{"compound": "BiCu3S3", "space_group": "No. 19", "system": "-3.6% equibiaxial strain in (100)", "method": "r2SCAN meta-GGA", "hole mass (harmonic mean over directions) [m_e]": 0.722}
{"compound": "LiNaO8Cl2", "space_group": "No. 38", "system": "-2.4% equibiaxial strain in (100)", "method": "HSE03", "theoretical band gap [eV]": 7.2}
{"compound": "PbSr3F8", "space_group": "No. 65", "method": "LDA (VWN)", "theoretical band gap [eV]": 5.0}
{"compound": "Na3SbAs2Cl2", "space_group": "No. 42", "system": "6 GPa", "method": "WC", "remark": "doubtful", "density of states within about 0.2 eV of the Fermi level [states/eV per atom]": 0.326}
{"compound": "pyrite-type CdS2", "system": "uniaxial [111] strain of +1%", "method": "DFT (PBEsol)", "remark": "without LO-TO splitting", "top optical phonon [cm⁻¹]": 488}
{"compound": "HfSr2SiO6", "space_group": "No. 225", "method": "r2SCAN+D3(BJ)-ATM", "energy of formation [eV per atom]": -3.4}
{"compound": "NbSb2", "space_group": "No. 12", "system": "-1.2% equibiaxial strain in (010)", "method": "DFT (PBE)", "remark": "doubtful", "density of states within about 0.2 eV of the Fermi level [states/eV per atom]": 0.159}
{"compound": "Sb2S3", "system": "sheet", "method": "r2SCAN meta-GGA", "electron affinity [eV]": 4.1}
{"compound": "Pb6SeTe5", "space_group": "No. 164", "system": "uniaxial [11-20] strain of +1%", "method": "r2SCAN meta-GGA", "volume [Å³ per atom]": 34}
{"compound": "AlIn4P5", "space_group": "No. 160", "system": "uniaxial [0001] strain of -1%", "method": "vdW-DF-cx", "theoretical band gap [eV]": 1.1, "experiment": "Al0.2In0.8P (P63mc): band gap 1.8 eV (nanostructure, 300 K, broad cathodoluminescence peak assigned to the shell)"}
{"compound": "W2NbTa", "space_group": "No. 10", "system": "+2% biaxial (001) strain at constant perpendicular cell length", "method": "MACE-MPA-0 (machine-learned potential)", "energy relative to the unstrained cell [meV/atom]": 24.40, "mean in-plane stress, positive in tension [GPa]": 10.78}
{"compound": "Pb2ZrSnO6", "space_group": "Amm2", "system": "at 3 GPa", "method": "r2SCAN meta-GGA", "volume [Å³ per atom]": 14}
{"compound": "CrMnB4", "space_group": "Pmmm", "method": "DFT (PBE)", "remark": "not the ground state", "net moment [μB per atom]": 0.2}
{"compound": "Ge5S3Te2", "space_group": "No. 166", "method": "vdW-DF-cx", "energy of formation [eV per atom]": -0.3}
{"compound": "PbSrPCl", "system": "atomically thin sheet", "method": "PBE0@PBE", "theoretical band gap [eV]": 2.7}
{"compound": "In4SiGe3O14", "space_group": "R-3m", "system": "-3% uniaxial strain along [1-100]", "method": "DFT (PBE)", "mean transverse strain [%]": 1.048}
{"compound": "MnLa2SrO5", "space_group": "No. 140", "method": "r2SCAN meta-GGA", "theoretical gap between filled and empty bands at the mesh's k-points, which can be wider than the band gap (0 if under 0.1 eV) [eV]": 2.53}
{"compound": "BiCo4Li3O8", "space_group": "No. 12", "method": "PBE+U", "net moment [μB per atom]": 0.0}
{"compound": "WMo3Se8", "space_group": "Pmm2", "method": "r2SCAN+rVV10", "volume [Å³ per atom]": 21}
{"compound": "antifluorite Na2S", "space_group": "Fm-3m", "system": "-1.6% biaxial strain in the (001) plane", "method": "PET-OMat-S (machine-learned potential)", "remark": "without LO-TO splitting", "top optical phonon [cm⁻¹]": 208}
{"compound": "Al2B4N5Sb", "space_group": "No. 156", "method": "optB88-vdW", "remark": "doubtful: the k-mesh, or the interpolation on it, may be too coarse", "density of states within about 0.4 eV of the Fermi level [states/eV per atom]": 0.129}
{"compound": "NbKNaSe2", "space_group": "No. 156", "method": "PET-OMat-S (machine-learned potential)", "bulk modulus [GPa]": 24}
{"compound": "VNbCN", "space_group": "P4/mmm", "system": "+1.2% biaxial strain in the (001) plane", "method": "DFT (PBEsol)", "lattice constant a [Å]": 3.043, "lattice constant c [Å]": 4.301, "density [g/cm³]": 7.085, "mean distance to the nearest neighbour [Å]": 2.150, "shortest distance from V to its first shell of neighbours [Å]": 2.150, "longest distance from V to its first shell of neighbours [Å]": 2.151}
{"compound": "Al2Ga2InN5", "space_group": "No. 160", "method": "r2SCAN meta-GGA", "hole mass (harmonic mean over directions) [m_e]": 0.677}
{"compound": "FeCo", "space_group": "No. 8", "system": "uniaxial [100] strain of +1.6%", "method": "MACE-MPA-0 (machine-learned potential)", "volume [Å³ per atom]": 12, "experiment": "unstrained FeCo (Pm-3m): volume 11.66 Å³/atom (diffraction)"}
{"compound": "Ge5Si", "space_group": "P3m1", "system": "at 1 GPa", "method": "GW (G0W0 from PBE)", "theoretical band gap [eV]": 0.7}
{"compound": "PbMg5", "space_group": "No. 155", "method": "DFT (PBEsol)", "remark": "doubtful", "density of states within about 0.2 eV of the Fermi level [states/eV per atom]": 0.476}
{"compound": "Ga2AlIn3N6", "space_group": "No. 157", "system": "uniaxial [0001] strain of +1.5%", "method": "MACE-MPA-0 (machine-learned potential)", "volume [Å³ per atom]": 14}
{"compound": "Be3CaO8", "space_group": "No. 148", "method": "SevenNet-l3i5 (machine-learned potential)", "shear modulus (Hill average) [GPa]": 127.2, "Young's modulus (Hill average) [GPa]": 363.3, "elastic constant C11 [GPa]": 1002, "elastic constant C12 [GPa]": 706.3, "elastic constant C13 [GPa]": 783.1, "elastic constant C33 [GPa]": 1085}
{"compound": "Ti3HfSi4", "space_group": "No. 47", "method": "WC", "theoretical band gap [eV]": 0.0}
{"compound": "ZrSi", "space_group": "P63/mmc", "system": "-0.8% biaxial strain in the (0001) plane", "method": "DFT (PBE)", "remark": "doubtful: the k-mesh, or the interpolation on it, may be too coarse", "density of states within about 0.2 eV of the Fermi level [states/eV per atom]": 0.381, "mean Fermi velocity [10⁵ m/s]": 3.977}
{"compound": "SiGe5N8", "space_group": "No. 6", "system": "+0.75% equibiaxial strain in (010)", "method": "r2SCAN meta-GGA", "longest distance from Si to its first shell of neighbours [Å]": 1.782, "strain normal to the (010) plane [%]": -0.333}